Computed values

ordered GeZr₀.₅Ti₀.₅O₃ in I4mm, no. 107, at p = 15 GPa
functional: HSE06
calculated bandgap energy: 2.30 eV

ordered ZnSn₀.₅Ge₀.₅O₃ in R3, no. 146
functional: HSE06
calculated bandgap energy: 2.87 eV

HfS₂, nanosheet, +1.5% equibiaxial in-plane strain
functional: HSE06
calculated bandgap energy: 2.22 eV

zinc-blende AlP in F-43m
functional: GW (G₀W₀@LDA)
calculated bandgap energy: 2.40 eV
measured: band gap = 2.45 eV (300 K, indirect)

2H-SiC in P63mc, -2% biaxial strain in the (0001) plane
functional: GW (G₀W₀@PBE)
calculated bandgap energy: 2.87 eV
measured: unstrained SiC (2H, P63mc): band gap = 3.2 eV

half-Heusler ZrPtGe in F-43m, no. 216, same cell size and shape as TiPtGe
functional: GW (G₀W₀@PBE)
calculated bandgap energy: 1.67 eV

In₂B₂N₃As in Pmm2, no. 25
functional: r²SCAN+rVV10
calculated bandgap energy: 0.00 eV

rutile SnO₂, under uniaxial strain of +1.5% in the [100] direction
functional: GW (G₀W₀@PBE)
calculated bandgap energy: 2.48 eV
measured: unstrained SnO2 (P42/mnm): band gap = 3.6 eV (300 K, optical)

ordered In₀.₅Ga₀.₅ClBr in C2/m, no. 12, +2% biaxial strain in (100), no Poisson relaxation
functional: LDA
calculated bandgap energy: 1.64 eV

TiWAl₂ in Pmmm, no. 47, [001]–[010] shear strain: +6.75%
functional: MS2
calculated bandgap energy: 0.00 eV

Ti2CO2 in I-4m2, at 3 GPa
functional: HSE06
calculated bandgap energy: 1.73 eV

ordered Si₀.₅Ge₀.₅ in Pmna, no. 53
functional: LDA
calculated bandgap energy: 0.38 eV
measured: Si0.5Ge0.5 (alloy, amorphous): optical gap = 1.45 eV (film, hydrogenated a-Si,Ge:H, about 50 at.% Ge, glow discharge, Tauc plot)

ordered Cd₀.₅Zn₀.₅Sc₂O₄ in F-43m, no. 216
functional: PBEsol
calculated bandgap energy: 2.98 eV

rock-salt HgS in Fm-3m
functional: PBE+D3(BJ)
calculated bandgap energy: 0.00 eV
measured: HgS (P3121): band gap = 2.1 eV (red form)

Ni2InSb in Pmn21, -1.5% uniaxial strain along [010]
functional: PBE
calculated bandgap energy: 0.00 eV

SnSb₂S₂Te₂ in I-4m2, no. 119
functional: LDA
calculated bandgap energy: 0.00 eV

ordered GaSb₀.₂₅As₀.₇₅ in P-43m, no. 215, under uniaxial strain of -3% in the [110] direction
functional: SCAN
remark: doubtful: so small a gap may close between the k-points
calculated bandgap energy: 0.03 eV
measured: GaSb0.25As0.75 (alloy, F-43m): band gap = 1.08 eV (film, 300 K, photoemission)

TiPt₂NiSi₄ in Pm, no. 6, under biaxial strain of +1.6% in the (010) plane
functional: PBEsol
calculated bandgap energy: 0.00 eV

Ruddlesden-Popper Sr₂SnO₄ in I4/mmm, no. 139, under biaxial strain of +1% in the (001) plane
functional: r2SCAN
calculated bandgap energy: 3.41 eV
measured: unstrained Sr2SnO4 (Cmce): optical gap = 4.6 eV (roughly, at an unstated temperature, by optical absorption)

PbSbAsO₆ in P312, no. 149, +2% biaxial strain in (0001), no Poisson relaxation
functional: HSE06@PBE
calculated bandgap energy: 2.82 eV

RbCd₂AsSe in I-4m2, no. 119
functional: LDA
calculated bandgap energy: 0.00 eV

ordered MoS₀.₂₅Se₁.₇₅ in Pm, no. 6, under biaxial strain of -3% in the (001) plane
functional: r²SCAN+rVV10
calculated bandgap energy: 1.06 eV

cubic perovskite BaTiO₃, uniaxially strained by +1% along [110], zero transverse strain
functional: PBEsol
calculated bandgap energy: 1.77 eV
measured: unstrained BaTiO3 (Pm-3m): band gap = 3.41 eV (thermal gap from high-temperature equilibrium conductivity (above 600 C), conductivity minimum vs PO2)

VSSe in P-6m2, no spin
functional: LDA
calculated bandgap energy: 0.00 eV

zinc-blende InSb in F-43m, +1.5% biaxial strain in the (001) plane
functional: PBEsol
calculated bandgap energy: 0.00 eV
measured: unstrained InSb (zincblende, F-43m): band gap = 0.18 eV (298 K)

TaO₂ in Pa-3, no. 205, same cell size and shape as RuO₂
functional: HSE06
calculated bandgap energy: 0.00 eV
measured: TaO2 (P42/mnm): band gap = 0.3 eV (film, spectroscopic ellipsometry)

HfPtS₄ in P2/m, no. 10, under biaxial strain of +1.5% in the (100) plane
functional: rVV10
calculated bandgap energy: 0.57 eV

TlNaI₂ in P4/mmm, no. 123, same cell size and shape as TlInI₂
functional: r²SCAN+rVV10
calculated bandgap energy: 2.37 eV

W₃Nb₄ in R-3m, no. 166, same cell size and shape as W₃Mo₄
functional: AM05
calculated bandgap energy: 0.00 eV

CrFeNiZn in P4mm
functional: PW91
calculated bandgap energy: 0.00 eV

KBe₂BO₃F₂ in R32, no. 155, at p = 5 GPa
functional: r2SCAN
calculated bandgap energy: 8.15 eV

NbTi3O8 in P63mc
functional: revPBE
calculated bandgap energy: 0.00 eV